Calculated properties

Q: What does GGA-PBEsol give for scheelite-type strontium tungstate (biaxially strained by -3% in the (001) plane)?
A: The mean atomic volume is 14.0 Å³/atom.

Task: estimate the r²SCAN result for PbAl2S4 (Cccm).
Answer: CBM effective mass 0.57 mₑ

Q: What does PBEsol+D3 give for Ga3AlAs4 (I-42m) (+3% uniaxial strain along [100])?
A: The CBM effective mass is 0.05 mₑ.

Q: What does SevenNet-l3i5+D3(BJ) (machine-learned potential) give for Fe2P-type barium chloride (-1% axial strain in the [11-20] direction)?
A: The E_strain is 0.316 meV per atom and the uniaxial stress (tension positive) is -0.350 GPa.

Task: estimate the GGA-PBE result for HfO8Si2Sn (C2) (at the lattice parameters of SnGeSi2O8).
Answer: ⟨dNN⟩ 1.689 Å and mean Hf-site bond distance (CN = 4) 1.944 Å

Task: estimate the GGA-PBE result for LaAgSTe (P21/c) (-0.8% biaxial strain in the (010) plane).
Answer: length of lattice vector a 6.661 Å, b 7.933 Å, c lattice constant 7.729 Å, volumetric mass density 6.636 g/cm^3, ⟨dNN⟩ 2.683 Å and minimum first-shell distance around La 2.944 Å

Q: What does r²SCAN give for CoLi7Mn4O12 (C2) (remark: not the ground state)?
A: The total magnetic moment per atom is 0.58 μB per atom.

Q: What does MACE-MPA-0 (machine-learned potential) give for LiNa2O4Sb (P-6m2) ((0001) plane strained biaxially by +1%, remaining dimensions unchanged) (remark: without LO-TO splitting)?
A: The top zone-centre optical mode is 780 cm⁻¹.

Q: What does LDA give for rutile-type tungsten dioxide (remark: without LO-TO splitting)?
A: The top zone-centre optical mode is 772 cm⁻¹.

Task: estimate the r²SCAN result for AlLiO6Ti2 (Pmm2) (pressure: 9 GPa) (remark: doubtful).
Answer: CBM effective mass 3.82 mₑ

Task: estimate the LDA result for O6TiWZn (Cm) (uniaxial ε_[100] = +2%, ε⊥ = 0) (remark: doubtful).
Answer: CBM effective mass 1.56 mₑ

Task: estimate the GGA-PBEsol result for CuLi2Sb (Fm-3m).
Answer: formation energy per atom -0.27 eV atom⁻¹

Task: estimate the PET-OMat-S (machine-learned potential) result for Co3Li2O8Ta (R-3m).
Answer: GH 62.74 GPa, Hill Young's modulus EH 162.1 GPa, single-crystal elastic constant C11 217.1 GPa, single-crystal elastic constant C12 92.20 GPa, single-crystal elastic constant C13 76.26 GPa and single-crystal elastic constant C33 243.2 GPa

Task: estimate the GGA-PBEsol result for Cu2Se2Tl (I4/mmm).
Answer: electronic density of states near the Fermi level (within about 0.2 eV) 0.450 states/eV per atom, directionally averaged bare plasma frequency 3.327 eV, Drude plasma frequency for light polarized in the basal plane 3.728 eV, Drude plasma energy ħω_p along the c axis 2.328 eV, ρ × λ (directional average) 20.66 10⁻¹⁶ Ω m² and basal-plane ρλ 16.26 10⁻¹⁶ Ω m²

Task: estimate the HSE06@PBE result for CaF2 (Fm-3m) (-1% biaxial strain in the (111) plane).
Answer: calculated minimum vertical band gap 10.19 eV
Measurements on unstrained CaF2 (fluorite, Fm-3m) find a smallest direct gap of 11.7 eV (single crystal, Γ15-Γ1 interband transition, above exciton peak, reflection spectra).

Task: estimate the GGA-PBE result for B2Na4O5 (C2/c) (biaxially strained by +2% in the (100) plane).
Answer: mean atomic volume 12.1 Å³/atom
When unstrained B2Na4O5 (C2/c) is measured, the volume is 11.42 Å³/atom (diffraction).